At the r2SCAN+rVV10 level, CoFeS4 (P2_1/c, monoclinic) shows a volume per atom of 13.8 A^3/atom.
According to DFT-r2SCAN, PrRh2As2 (P4/nmm, tetragonal) has a volume per atom of 18.3 A^3/atom.
According to DFT-HSE06, CuTiF6 (P4/mmm) has a volume per atom of 16.6 A^3/atom.
According to PBE+U, FeSbOF6 (Cc, monoclinic) has a volume per atom of 16.0 A^3/atom.
At the DFT-PBE level, La2ZnSb4 (P-4m2, tetragonal) shows a volume per atom of 29.0 A^3/atom.
According to rev-vdW-DF2, LiBa2Pt3 (R-3m) has a volume per atom of 21.2 A^3/atom.
At the r2SCAN+rVV10 level, Rb2LiIrBr6 (Fm-3m, cubic) shows a volume per atom of 28.1 A^3/atom.
According to DFT-r2SCAN, Cu2MgSiS4 (I-4) has a volume per atom of 18.6 A^3/atom. In experiments on Cu2MgSiS4 (Pmn21), the volume is 18.83 Å³/atom (293 K, diffraction).
According to r2SCAN+rVV10, CsCrCl3 (cesium trichlorochromate(II)) (C222_1, orthorhombic) has a volume per atom of 26.2 A^3/atom. Experimentally, CsCrCl3 (P63mc) has a volume of 28.38 Å³/atom (diffraction).
According to DFT-r2SCAN, Th2BeSiC (R3m, rhombohedral) (without spin polarization) has a volume per atom of 19.2 A^3/atom.
At the DFT-PBE level, ErOsSi (Pnma) shows a volume per atom of 17.7 A^3/atom.
According to DFT-r2SCAN, Rb3Pd2Au5 (Cmmm) has a volume per atom of 26.7 A^3/atom.
According to r2SCAN+rVV10, NbVCl6 (P-31m, trigonal) has a volume per atom of 24.2 A^3/atom.
According to DFT-r2SCAN, CoPd2Se2 (Ibam, orthorhombic) has a volume per atom of 16.0 A^3/atom.
According to DFT-r2SCAN, Ba2SbTe (P21/c) has a volume per atom of 45.0 A^3/atom.
At the DFT-r2SCAN level, Mn3Fe2O2F8 (P-42_1m, tetragonal) shows a volume per atom of 11.9 A^3/atom.